Calculated properties

orthorhombic HgZnSSe(1 1 0) (space group No. 17), slab thickness = 4.1 Å; AM05; ionization energy 5.64 eV
HfPt8 (space group I4/mmm); DFT (r2SCAN); unit-cell edge length a 8.431 angstrom; cell parameter along the c axis 3.962 angstrom; ρ_calc 20.51 g/cm3; mean nearest-neighbor separation 2.785 angstrom; shortest interatomic distance d_min 2.774 angstrom [experiment: a = 8.4, c = 3.955 Å (polycrystal, X-ray diffraction at room temperature)]
Sr3SiCl2 (space group Immm), (010) surface, 13.2 Å film; hybrid DFT (HSE06); EA 1.34 eV
orthorhombic Ni4Al(0 0 1) (space group No. 74), slab thickness = 17.8 Å; hybrid DFT (HSE06) (remark: doubtful: the cells may be in different spin or electronic states, so their differences needn't come from the stated change); mean density of states in a window of roughly ±0.2 eV centred on EF 0.273 states/eV per atom; spin polarization ratio near the Fermi energy 2.72 %; largest atomic spin magnetic moment 0.807 μ_B
rhombohedral Sc8Ge3BiTe4 (space group No. 166); DFT-LDA; mean density of states in a window of roughly ±0.4 eV centred on EF 0.289 states/eV per atom
ZnO (space group Pbca), (100) surface, 8.2 Å film; HSEsol; theoretical energy band gap 2.84 eV [experiment: bulk ZnO (P63mc): band gap = 3.2 eV (300 K)]
orthorhombic Y3Ir2Pd (space group No. 65), neutral palladium on the iridium site (Pd_Ir), supercell of 24 atoms; hybrid DFT (HSE06); mean density of states in a window of roughly ±0.4 eV centred on EF 0.379 states/eV per atom
rhombohedral La2AuAl6Ge4 (space group No. 166), neutral aluminum on the gold site (Al_Au), supercell of 52 atoms; DFT (r2SCAN); mean density of states in a window of roughly ±0.4 eV centred on EF 0.304 states/eV per atom
orthorhombic TiO2(0 0 1) (space group No. 62), slab thickness = 18.1 Å; DFT (r2SCAN); surface energy per unit area 0.86 J/m² [experiment: TiO2 (rutile, P42/mnm): mean surface energy = 2.2 J/m² (calorimetry)]
cubic Ba3SiO5 (space group No. 215); PBEsol+D4; ΔEf -2.96 eV per atom
Li3YAs2, (10-10) slab, thickness ≈ 11 Å, indices referred to the ordered cell; DFT (PBEsol); ionization energy 3.83 eV
Sc4RuAg3 (space group P4/mmm); DFT (r2SCAN); unit-cell edge length a 3.304 angstrom; cell parameter along the c axis 13.90 angstrom; ρ_calc 6.615 g/cm3; mean nearest-neighbor separation 2.882 angstrom; shortest interatomic distance d_min 2.782 angstrom
trigonal Cd2HgSe2Te (space group No. 156), substitutional antimony impurity at the tellurium site (Sb_Te), 1 out of 4; rSCAN (remark: doubtful: the moment doesn't fit the electron count, so bands are partly filled on this k-mesh); cell spin magnetic moment 0.556 μ_B; largest atomic spin magnetic moment 0.101 μ_B
rhombohedral TiMoC2(10-10) (space group No. 166), slab thickness = 3.5 Å; DFT (PBEsol); surface energy per unit area 2.99 J/m²
rhombohedral Zr2GaC (space group No. 160), substitutional germanium impurity at the gallium site (Ge_Ga), 1 out of 7; hybrid DFT (HSE06); energy of substitution -0.36 eV
monoclinic HfZr2Cr2N5 (space group No. 12); DFT (PBEsol); polycrystalline longitudinal sound velocity 7.167 km/s; speed of sound (shear waves, polycrystal) 4.089 km/s; Debye temperature ΘD from the average sound velocity 616.1 K
hexagonal RbAlPH(11-20) (space group No. 186), slab thickness = 4.0 Å; hybrid DFT (HSE06); separation of the film's two opposite outermost atomic planes 2.926 angstrom; shortest interatomic distance d_min 1.634 angstrom
orthorhombic EuI2(1 0 0) (space group No. 62), slab thickness = 12.1 Å; HISS; theoretical energy band gap 3.91 eV
rhombohedral Sn2Te3 (space group No. 166); r2SCAN+rVV10+SOC; ΔEf -0.23 eV per atom
delta-Ni5Ga3, substitutional aluminum impurity at the gallium site (Al_Ga) (next to 4 Ga and 8 Ni), 1 out of 12; DFT (r2SCAN); unit-cell edge length a 6.683 angstrom; b lattice parameter 7.428 angstrom; cell parameter along the c axis 3.700 angstrom; average distance from the impurity site to the 12 nearest atoms 2.552 angstrom; lattice volume change on a per-atom basis -0.127 %
monoclinic Co3NiSi8 (space group No. 12), neutral cobalt on the silicon site (Co_Si) (site 4 of 4), 36-atom simulation cell, with respect to the elemental phases; SevenNet-l3i5 (machine-learned potential); formation enthalpy 0.65 eV
cubic CoCuAl (space group No. 216), substitutional platinum impurity at the copper site (Pt_Cu), 1 out of 8; DFT (r2SCAN) (remark: doubtful); energy of substitution -4.40 eV
monoclinic In4Ga3As4Sb3 (space group No. 8), neutral antimony vacancy (V_Sb) (site 2 of 3), 42-atom simulation cell, with respect to the elemental phases; SG4 (remark: doubtful: it includes the strain energy of another functional's geometry); formation enthalpy 1.20 eV
tetragonal NiCo2Se4 (space group No. 141), substitutional phosphorus impurity at the selenium site (P_Se), 1 out of 16; DFT (PBEsol); mean density of states in a window of roughly ±0.4 eV centred on EF 0.538 states/eV per atom
orthorhombic KPbF2Br(1 1 0) (space group No. 63), slab thickness = 10.8 Å; DFT (r2SCAN); EA 1.10 eV
monoclinic Au5Cu2 (space group No. 15); hybrid DFT (HSE06); mean density of states in a window of roughly ±0.4 eV centred on EF 0.252 states/eV per atom
huntite-type LaFe3B4O12, neutral boron vacancy (V_B) (site 2 of 2), 40-atom simulation cell, with respect to the elemental phases; hybrid DFT (HSE06) (remark: not the ground state; doubtful: it includes the strain energy of another functional's geometry); formation enthalpy 10.57 eV
4Ha-NbSe2; DFT-LDA; mean density of states in a window of roughly ±0.4 eV centred on EF 0.745 states/eV per atom
tetragonal SrY3Zn4 (space group No. 123), neutral zinc on the strontium site (Zn_Sr), supercell of 32 atoms; DFT (r2SCAN); mean density of states in a window of roughly ±0.4 eV centred on EF 0.700 states/eV per atom
tetragonal BaMgRu2O8 (space group No. 82); DFT (PBEsol); ΔEf -1.42 eV per atom
Fe2Bi3SbF16 (space group Cm); hybrid DFT (HSE06); ρ_calc 5.830 g/cm3; mean nearest-neighbor separation 2.085 angstrom; unit-cell edge length a 11.28 angstrom; b lattice parameter 7.282 angstrom; cell parameter along the c axis 9.754 angstrom; lattice parameter β (conventional cell) 124.2 degrees
Nb4TaIr11 (space group Ama2), far pair; DFT (r2SCAN); mean density of states in a window of roughly ±0.4 eV centred on EF 0.469 states/eV per atom; E(pair) − E(isolated defects) 0.044 eV